Calculated properties

Compound & Space group & System & Theory & Remark & Result & expt. \\
\hline
Ta & #229 & - & rVV10 & - & DOS within ~0.2 eV of EF 1.283 states/eV per atom; mean Fermi speed 6.187 10⁵ m/s & - \\
GeSi3O8 & #5 & - & rigid-ion Morse (force field) & - & mean atomic volume 14 A^3/atom & - \\
vacancy-ordered double perovskite Cs2WCl6 & - & (110) facet, 10.7 Å film & r²SCAN & - & DOS within ~0.2 eV of EF 1.574 states/eV per atom & - \\
PdNiGeSi & #11 & - & r²SCAN+rVV10 & - & mean atomic volume 14 A^3/atom & - \\
BaSr2O3 & P-3m1 & neutral Sr vacancy, 24-atom cell & GGA-PBEsol & - & theoretical widest band gap in the vicinity of the Fermi level 2.735 eV; theoretical gap between the highest occupied and lowest unoccupied levels 0.000 eV & - \\
LiYS2 & #166 & Ti_{Y}, 14.3% Ti & GGA-PBEsol & - & net spin magnetisation per cell 1 μB; maximum atom-resolved spin moment 0.623 μB & - \\
ScAl3N4 & #221 & - & r²SCAN+rVV10 & - & mean atomic volume 9 A^3/atom & - \\
SbSeI & #62 & S_{Se}, 1 in 8 & MACE-MPA-0+D3(BJ) (machine-learned potential) & - & substitutional energy -0.1 eV & - \\
GaY2N3 & #156 & C_{N} (next to 4 Y), 1 in 12 & GGA-PBEsol & - & net spin magnetisation per cell 1 μB; maximum atom-resolved spin moment 0.286 μB & - \\
4H-Cu & #194 & (0001) facet, 10.5 Å film & PBE+D4 & doubtful: it includes the strain energy of another functional's geometry & γ_surf 2.0 J/m^2 & Cu (Fm-3m): mean surface energy = 1.65 J/m² \\
C & #166 & nanosheet, 3 layers & optB88-vdW & - & WF 4.5 eV & C (graphene, P63/mmc): work function = 4.6 eV (monolayer) \\
ScAl5N6 & #12 & C_{N} (site 2 of 2), 1 in 18 & GGA-PBEsol & doubtful & substitutional energy 4.5 eV & - \\